WC run on CoAuSn2 in P-3m1 finished: electronic density of states near the Fermi level (within about 0.2 eV) = 0.569 states/eV per atom, mean Fermi velocity ⟨vF⟩ = 6.171 10⁵ m/s
vdW-DF3-opt2 run on rhombohedral Sc₃N in R-3c, -1.5% biaxial strain parallel to (10-10) finished: electronic density of states near the Fermi level (within about 0.2 eV) = 1.292 states/eV per atom
rVV10 run on cubic Al in Pm-3n (remark: doubtful) finished: electronic density of states near the Fermi level (within about 0.2 eV) = 0.367 states/eV per atom
PBEsol run on Ag2CuSiS2Se2 in C2 finished: electronic density of states near the Fermi level (within about 0.2 eV) = 0.638 states/eV per atom
optB86b-vdW run on tetragonal Ti₅Co₄Al in P4/mmm finished: electronic density of states near the Fermi level (within about 0.2 eV) = 1.033 states/eV per atom, electron spin polarization in an energy window around EF = 12.66 %, highest spin moment of any atom = 0.570 Bohr magnetons
HSE06 run on orthorhombic PtCuF₄ in Immm, uniaxial strain ∥ [100]: +3%, transverse dimensions constant finished: electronic density of states near the Fermi level (within about 0.2 eV) = 0.145 states/eV per atom, electron spin polarization in an energy window around EF = -60.86 %
revTPSS run on fct FePt finished: electronic density of states near the Fermi level (within about 0.2 eV) = 0.618 states/eV per atom, mean Fermi velocity ⟨vF⟩ = 5.297 10⁵ m/s, electron spin polarization in an energy window around EF = -39.00 %, highest spin moment of any atom = 2.919 Bohr magnetons; vs experiment: ordered moment 2.8 μB (for Fe, by neutron diffraction, on a bulk sample)
LDA run on TaSiP in P4/nmm finished: electronic density of states near the Fermi level (within about 0.2 eV) = 0.245 states/eV per atom